DFT results

According to rev-vdW-DF2, ZrHfNb2N4 in P-6m2 has an electronic density of states near the Fermi level (within about 0.2 eV) of 0.361 states/eV per atom.
At the r²SCAN level, B11 TiCu shows an electronic density of states near the Fermi level (within about 0.2 eV) of 0.582 states/eV per atom and a Fermi velocity averaged over the Fermi surface of 3.896 10⁵ m/s.
According to r²SCAN, aluminum in I41/amd, no. 141 has an electronic density of states near the Fermi level (within about 0.2 eV) of 0.462 states/eV per atom and a Fermi velocity averaged over the Fermi surface of 14.62 10⁵ m/s.
At the PBE level, Pd in Fm-3m shows an electronic density of states near the Fermi level (within about 0.2 eV) of 2.241 states/eV per atom, a Fermi velocity averaged over the Fermi surface of 2.740 10⁵ m/s, a polycrystalline shear modulus in the Voigt-Reuss-Hill approximation of 43.93 GPa, a Young's modulus E in the Hill approximation of 121.3 GPa, an elastic constant C11 of 202.5 GPa and an elastic constant C12 of 153.2 GPa. Experiment gives it a shear modulus of 43 GPa (polycrystal, coarse-grained, fully dense), a Young's modulus of 113 GPa (fcc), a C11 of 227.1 GPa (cubic, single crystal) and a C12 of 176 GPa (single crystal, 300 K).
At the PBE level, fcc copper shows an electronic density of states near the Fermi level (within about 0.2 eV) of 0.304 states/eV per atom, a Fermi velocity averaged over the Fermi surface of 10.91 10⁵ m/s, a direction-averaged Drude plasma frequency of 8.932 eV and a product of resistivity and electron mean free path, averaged over directions of 6.766 10⁻¹⁶ Ω m². Experiment gives it a plasma energy of 9.3 eV (bulk).
According to WC, ZrNi2Si2 in I4/mmm has an electronic density of states near the Fermi level (within about 0.2 eV) of 0.586 states/eV per atom.
At the PBEsol level, damiaoite (PtIn2) shows an electronic density of states near the Fermi level (within about 0.2 eV) of 0.376 states/eV per atom, a Fermi velocity averaged over the Fermi surface of 11.41 10⁵ m/s, a polycrystalline shear modulus in the Voigt-Reuss-Hill approximation of 30.96 GPa, a Young's modulus E in the Hill approximation of 84.75 GPa, an elastic constant C11 of 145.4 GPa and an elastic constant C12 of 88.75 GPa.
At the PBE level, Ru2CuAl in Pmm2, no. 25 shows an electronic density of states near the Fermi level (within about 0.2 eV) of 0.979 states/eV per atom and a Fermi velocity averaged over the Fermi surface of 2.760 10⁵ m/s.
According to LDA, VNb2CN2 in I4/mmm, no. 139 (with the lattice vectors of ZrNb2CN2) has an electronic density of states near the Fermi level (within about 0.2 eV) of 0.599 states/eV per atom.
According to PBEsol, Mn2B in I4/mcm has an electronic density of states near the Fermi level (within about 0.2 eV) of 0.809 states/eV per atom, a polycrystalline shear modulus in the Voigt-Reuss-Hill approximation of 191.6 GPa, a Young's modulus E in the Hill approximation of 485.3 GPa, an elastic constant C11 of 571.8 GPa, an elastic constant C12 of 248.7 GPa and an elastic constant C13 of 234.0 GPa.
At the PBEsol+SOC level, β-Sn in I41/amd (-2.4% biaxial strain in the (001) plane) shows an electronic density of states near the Fermi level (within about 0.2 eV) of 0.439 states/eV per atom and a Fermi velocity averaged over the Fermi surface of 12.86 10⁵ m/s.
According to PBEsol, TiAlN2 in P4/mmm has an electronic density of states near the Fermi level (within about 0.2 eV) of 0.257 states/eV per atom, a Fermi velocity averaged over the Fermi surface of 6.617 10⁵ m/s, a polycrystalline shear modulus in the Voigt-Reuss-Hill approximation of 194.6 GPa, a Young's modulus E in the Hill approximation of 472.0 GPa, an elastic constant C11 of 572.7 GPa and an elastic constant C12 of 120.2 GPa. Experiment gives Ti0.5Al0.5N (alloy) a Young's modulus of 450 GPa (film, approximate, sputtered coating, residual stress -1.5 GPa).